Computed values

Crystal  Symmetry  Case  Theory  Remark  Result  observed
CuZrTi  I4mm, tetragonal  -  LDA  doubtful: it includes the strain energy of another functional's geometry  energy of formation -0.1 eV/atom  -
Si3C  P3m1, trigonal  at 9 gigapascals  SOGGA  -  volume 12 Å³/atom  -
Pb2Sb2O4BrCl  Amm2  -1.6% uniaxial strain along [001]  BEEF-vdW  -  energy relative to the unstrained cell 0.769 meV/atom; uniaxial stress, positive in tension -0.610 GPa  -
CdTi4C2P  P-6m2, hexagonal  -  r2SCAN+SOC  -  volume 14 Å³/atom  -
CuRu2  R32, rhombohedral  lattice fixed to that of Ru2Pt  PBEsol  -  resistivity times mean free path, ρλ (along c) 9.918 10⁻¹⁶ Ω m²  -
Ti3TaC4  Cmmm, orthorhombic  -  LDA  -  volume 10 Å³/atom  -
In2La6NO  Fm-3m, cubic  -  r2SCAN  without LO-TO splitting  top optical phonon 342 cm-1  -
Sc2RuIn  P4/mmm  at 3 GPa  r2SCAN  -  lattice constant a 3.277 Å; lattice constant c 7.003 Å; density 6.751 g/cm³; mean distance to the nearest neighbour 2.834 Å; shortest distance from Ru to its first shell of neighbours 2.757 Å; longest distance from Ru to its first shell of neighbours 2.757 Å  Sc2RuIn (P4/mmm) at ambient pressure: a = 3.303, c = 7.052 Å (293 K, diffraction)
Pb4CGe3  P-4m2, tetragonal  +3% (001) biaxial strain  HSE06  -  density of states within about 0.2 eV of the Fermi level 0.240 states/eV per atom; energy relative to the unstrained cell 11.16 meV/atom; mean in-plane stress, positive in tension 1.931 GPa  -
Cu2HgSnS2Se2  Fmm2  -  r2SCAN  -  lattice constant a 8.083 Å; lattice constant b 8.092 Å; lattice constant c 11.23 Å; density 6.045 g/cm³; mean distance to the nearest neighbour 2.390 Å  -
In4NPAs2  R3m, rhombohedral  [1-100] axis strained uniaxially by +2%  v2-sregTM  -  density of states within about 0.2 eV of the Fermi level 0.083 states/eV per atom  -
CdSnGeZnSe4  Pm, monoclinic  -  MACE-MPA-0 (machine-learned potential)  -  energy of formation -0.4 eV/atom  -
HfVTi2N4  I4/mmm  -  PET-OMAD-S (machine-learned potential)  not the ground state  elastic constant C44 107.8 GPa; Poisson's ratio (Hill average) 0.263; longitudinal speed of sound in a polycrystal 7.503 km/s; transverse speed of sound in a polycrystal 4.255 km/s; elastic Debye temperature 661.1 K  -
Ga2In3As5  Imm2, orthorhombic  -  r2SCAN  -  density 5.467 g/cm³; mean distance to the nearest neighbour 2.516 Å; lattice constant a 4.187 Å; lattice constant b 20.94 Å; lattice constant c 5.949 Å; mean distance from In to its 4 nearest neighbours 2.632 Å  -
CrPb2SbO6  C2/m, monoclinic  -  PBEsol+SOC  -  largest spin moment on one atom 2.711 μB; largest orbital moment on one atom, in size 0.054 μB  -
TiSiO4  P2/c, monoclinic  -  r2SCAN  doubtful  hole mass (harmonic mean over directions) 1.639 m_e  -
V2B3  Cmcm, orthorhombic  [100] axis strained uniaxially by +2%  HSE06  -  volume 8 Å³/atom  unstrained V2B3 (Cmcm): volume = 8.41 Å³/atom (diffraction)
TiSc2CaO6  R-3, rhombohedral  -  BLYP  doubtful  hole mass (harmonic mean over directions) 1.204 m_e  -
Zn2ScLa  Fm-3m, cubic  -  PBEsol  -  energy of formation -0.3 eV/atom  -
CaSrCl4  P4/mmm, tetragonal  -  mBEEF  doubtful: the cell and its end members may not have kept one structure  energy of mixing from SrCl2 and CaCl2 in the Fm-3m structure 6.768 meV/atom  -
GaAlCaTe4  Ama2, orthorhombic  -  r2SCAN  -  volume 32 Å³/atom  -
Rb4HCl3  Cmmm  -  PET-MAD-S 1.6+D3(BJ) (machine-learned potential)  -  bulk modulus 16 GPa  -
C54-TiSi2  -  biaxially strained by +1.6% in the (100) plane, cell otherwise fixed  PBEsol  -  phonon-limited resistivity at 300 K 12 μΩ cm  unstrained TiSi2 (C54, Fddd): resistivity = 15 μΩ cm (approximate)
HgZn5S4Te2  R3  -  GLLB-SC  -  hole mass (harmonic mean over directions) 0.329 m_e  -
Hf2SrBa3SeS7  P1, triclinic  -  PBEsol  -  shear modulus (Hill average) 11.37 GPa; Young's modulus (Hill average) 30.31 GPa; highest zone-centre vibration of the computed cell 378.5 cm⁻¹; energy of mixing from Ba3SrHf2S8 and Ba3SrHf2Se8 in the C2 structure 8.508 meV/atom; Poisson's ratio (Hill average) 0.332; longitudinal speed of sound in a polycrystal 3.119 km/s  -
InB4P5  Imm2, orthorhombic  -  PBEsol  without LO-TO splitting  top optical phonon 763 cm-1  -
AuAgRu4Y6  I4/mmm, tetragonal  -  vdW-DF3-opt1  -  volume 20 Å³/atom  -
Al2CTe  I-42d, tetragonal  -  DD-r2SCANH  -  calculated smallest direct gap 1.632 eV  -
Al2SeS  P2/m, monoclinic  -  r2SCAN  -  mean electron mass 1.18 m_e  -
Zn2Ge2P2SbAs  P1, triclinic  biaxially strained by +2.4% in the (001) plane, cell otherwise fixed  r2SCAN  without LO-TO splitting  top optical phonon 342 cm-1  -
SrRaBr4  R-3m, rhombohedral  +1% (0001) biaxial strain  r2SCAN  -  static permittivity 9  -
Al5AgTa2  P4/mmm, tetragonal  -  PBEsol  -  bulk modulus 137 GPa  -